HSE06 gives radium strontium selenide (Ra₃SrSe₄) (space group No. 65) a theoretical energy band gap of 2.99 eV.
HISS predicts that L12 Ni₃Al ((110) in-plane biaxial strain of +2.4%) has a theoretical energy band gap of 0.00 eV. When unstrained Ni3Al (Cu3Au type, Pm-3m) is measured, the band gap is 0 eV (a metal, no gap).
HSE06 predicts that Li₄Sn₂Se₃STe₂ (space group No. 1) has a theoretical energy band gap of 2.46 eV.
SCAN+rVV10 predicts that magnesium cadmium selenide (Mg₂Cd₃Se₅) (space group No. 8) has a theoretical energy band gap of 1.71 eV.
HSE06 gives silver bismuth tungsten oxide (AgBiW₂O₈) (space group No. 82) a theoretical energy band gap of 3.88 eV.
HSE06 predicts that Sc₂Ir₃Ga intermetallic (space group No. 166) has a theoretical energy band gap of 0.00 eV.
optB86b-vdW predicts that BaIrSiO₆ (space group No. 149) (ε = +2% along [112̄0], all other strain components zero) has a theoretical energy band gap of 0.00 eV.
HSE06 predicts that GeAs (space group No. 107) has a theoretical energy band gap of 0.00 eV. When GeAs (monoclinic layered, C2/m) is measured, the band gap is 0.8 eV (single crystal, 77 K, scanning tunnelling spectroscopy).
PBEsol+DMFT predicts that iron cobalt antimonide (FeCo₂Sb) (space group No. 139) has a theoretical energy band gap of 0.00 eV.
optB88-vdW predicts that BaIn4GeSi2 (space group P4/mmm) (on the lattice of BaMg4GeSi2) has a theoretical energy band gap of 0.00 eV.
HSE06 gives B₂PSb (space group No. 160) (ε = +2% along [112̄0], all other strain components zero) a theoretical energy band gap of 0.77 eV.
Hartree-Fock predicts that strontium aluminum carbide (SrAl₂C₂) (space group No. 164) ((0001) in-plane biaxial strain of +1.6%) has a theoretical energy band gap of 6.85 eV.